According to GGA-PBE, a 2D sheet of C<sub>5</sub>Si<sub>3</sub> has a calculated bandgap of 0.67 eV.

According to r2SCAN+rVV10, PdNi2Sn [Fm-3m] has a calculated bandgap of 0.00 eV.

At the GGA-PBEsol level, Al<sub>3</sub>As<sub>2</sub>Sb [I-4m2] shows a directional harmonic mean hole mass ⟨1/m<sub>h</sub>*⟩⁻¹ of 0.207 m0, a G<sub>Hill</sub> of 34.91 GPa, an E<sub>VRH</sub> of 88.81 GPa, an elastic tensor component C<sub>11</sub> of 118.8 GPa and an elastic tensor component C<sub>12</sub> of 27.58 GPa.

At the SevenNet-0 (machine-learned potential) level, NaPb<sub>3</sub> [P4/mmm] (-0.75% biaxial strain in the (110) plane) (remark: doubtful) shows an E<sub>strained</sub> − E<sub>unstrained</sub> of 0.421 meV/atom and an average in-plane stress (tensile positive) of -0.296 GPa.

At the GGA-PBEsol level, Cl<sub>6</sub>Na<sub>2</sub>Ti [Fm-3m] (remark: doubtful) shows an electron effective mass m* of 1.70 m0.

At the GGA-PBE level, BaSrZr2O6 [Imm2] (+2.4% uniaxial strain along [001]) shows a unit-cell edge length a of 5.884 Å, a b of 8.298 Å, a lattice constant c of 6.077 Å, a ρ<sub>calc</sub> of 5.635 g/cm^3, a mean nearest-neighbour distance of 2.227 Å and a shortest bond length from Ba to its first coordination sphere of 2.720 Å.

According to GGA-PBEsol, HfSe<sub>4</sub>Sn [Cm] has a V/N of 29.0 Å³ per atom.

At the LDA level, PbTe<sub>2</sub>Zn [I4/mcm] (at 2 GPa) shows a V/N of 25.6 Å³ per atom.

At the GGA-PBEsol level, O<sub>12</sub>RbSb<sub>3</sub>Sn<sub>2</sub> [R-3] shows a V/N of 16.6 Å³ per atom.

According to MACE-MPA-0 (machine-learned potential), Er [Fm-3m] (-1.6% uniaxial strain along [001]) has an E<sub>strained</sub> − E<sub>unstrained</sub> of 1.113 meV/atom and a uniaxial normal stress (compression negative) of -0.727 GPa.

At the PBEsol+D3(BJ) level, ordered In<sub>0.75</sub>Al<sub>0.25</sub>N [Pm] (-1.5% biaxial strain in the (001) plane) shows an electron effective mass m* of 0.09 m0.

At the SCAN level, CoHfPdSi<sub>2</sub> [Cmme] (remark: doubtful: it includes the strain energy of another functional's geometry) shows an enthalpy of formation of -0.70 eV/atom.

At the LDA level, InSb<sub>2</sub>Tl [P4/mmm] shows a V/N of 27.4 Å³ per atom.

According to r²SCAN, a 2D sheet of ordered ZrS<sub>1.5</sub>Se<sub>0.5</sub> (on the lattice of Mo2S3Se) has a mean nearest-neighbour distance of 2.441 Å, a vertical height h between the lowest and highest atoms of 3.535 Å and an average of the 6 shortest interatomic distances from the Zr site of 2.535 Å.

According to MACE-MPA-0 (machine-learned potential), SnSiSb2 [P4/mmm] has an elastic tensor component C<sub>44</sub> of 12.00 GPa and a ν<sub>H</sub> of 0.432.

At the r²SCAN level, FeGa<sub>13</sub> [C2/m] shows a near-Fermi-level density of states (DOS, window half-width ≈ 0.4 eV) of 0.373 states/eV per atom.

According to GGA-PBEsol, NaAgClBr [R3m] (+1.5% biaxial strain in the (0001) plane, other dimensions held) (remark: without LO-TO splitting) has a top zone-centre optical mode of 157 cm-1.

In experiments on TaVO5 (Pnma), the volume is 16.19 Å³/atom (diffraction). According to LDA, TaVO5 [Pm] has a V/N of 11.9 Å³ per atom.

At the LDA level, a sheet of MoS2 (-1.6% uniaxial strain in its plane, at right angles to a shortest lattice vector) shows an E<sub>strained</sub> − E<sub>unstrained</sub> of 3.574 meV/atom and an in-plane uniaxial stress (+ tensile, − compressive) of -2.454 N/m.

At the GGA-PBE level, AlCa<sub>2</sub>O<sub>6</sub>Ta [P4/mmm] shows a calculated direct band gap of 2.308 eV.

According to GGA-PBEsol, KCa4AsO3 [P-6m2] (-1% biaxial strain in the (10-10) plane) has an electron effective mass m* of 0.37 m0.

When unstrained SiC (cubic, F-43m) is measured, the smallest direct gap is 6.0 eV (300 K). According to GGA-PBEsol, 8H-SiC [P63mc] (+2% biaxial strain in the (0001) plane, other dimensions held) has a calculated direct band gap of 2.744 eV.

At the GGA-PBEsol level, AgCu2Sb [P3m1] shows a near-Fermi-level density of states (DOS, window half-width ≈ 0.4 eV) of 0.374 states/eV per atom.

At the PET-MAD-S 1.6+D3(BJ) (machine-learned potential) level, TiCl2Br2 [Cmmm] shows a V/N of 35.0 Å³ per atom.

Measurements on unstrained Li2O3Ti (C2/c) find a volume of 8.86 Å³/atom (diffraction). At the PET-MAD-S 1.6 (machine-learned potential) level, monoclinic Li<sub>2</sub>O<sub>3</sub>Ti (+2% biaxial strain in the (100) plane) shows a V/N of 9.0 Å³ per atom.

According to LDA, a 2D sheet of GaIn<sub>5</sub>Se<sub>6</sub> (+4.8% biaxial strain in its plane) has an electron affinity (EA) of 5.06 eV.

According to GGA-PBE, C<sub>6</sub>Fe<sub>19</sub>Lu<sub>5</sub> [P6/mmm] has a largest single-site spin moment (m<sub>max</sub>) of 2.510 μ_B.

At the PBE+D3(BJ) level, BiSbTe<sub>3</sub> [R3m] (-2.25% biaxial strain in the (0001) plane) shows an ε<sub>⊥</sub> (normal to the (0001) plane) of 2.461 %.

According to GGA-PBEsol, ordered Na<sub>0.5</sub>Li<sub>0.5</sub>AlO<sub>2</sub> [C2/m] has a G<sub>Hill</sub> of 100.5 GPa, an E<sub>VRH</sub> of 244.2 GPa, a ν<sub>H</sub> of 0.215, an aggregate compressional wave velocity V<sub>P</sub> of 8.937 km/s and a polycrystalline shear wave velocity of 5.383 km/s.

When unstrained AlP (F-43m) is measured, the electronic permittivity is 7.54. When unstrained AlP (zincblende, F-43m) is measured, the refractive index is 3 (300 K). According to GGA-PBEsol, wurtzite AlP [P6<sub>3</sub>mc] (+1% uniaxial strain along [1-100]) has a minimum optical phonon frequency ω<sub>min</sub> at the Γ point (imaginary modes negative) of 98.81 cm-1, a relative permittivity ε<sub>r</sub> (electronic contribution, averaged over directions) of 8.396 and a mean long-wavelength refractive index of 2.898.

According to GGA-PBE, InPbSi [P6<sub>3</sub>/mmc] (on the lattice of LiPbSi) has a near-Fermi-level density of states (DOS, window half-width ≈ 0.2 eV) of 0.474 states/eV per atom.

According to r²SCAN, ScBiAl2O6 [R3] (+3% biaxial strain in the (0001) plane) has a V/N of 10.8 Å³ per atom.